Formula, Symmetry, experiment, Theory, Atomic volume [Å³ per atom]
SrCrF4, I4/mcm, volume 14.64 Å³/atom (diffraction), r²SCAN+U, 14.7
Mg4In14Sb17, "Cm, monoclinic", -, r²SCAN+rVV10, 33.9
TiNi3Sb4, "P-3m1, trigonal", -, r²SCAN+rVV10, 18.0
ZrMnAu2, "C2/m, monoclinic", -, r2SCAN meta-GGA, 17.8
TcCo3, "P63/mmc, hexagonal", -, r2SCAN meta-GGA, 11.3
Li8Mn3Si4O15, "Cmc21, orthorhombic", -, r²SCAN+U, 10.6
ZrN, P63/mmc, ZrN (Fm-3m): volume 11.99 Å³/atom (diffraction), DFT (PBEsol), 12.3
ScAgC, "I4mm, tetragonal", -, r2SCAN meta-GGA, 14.7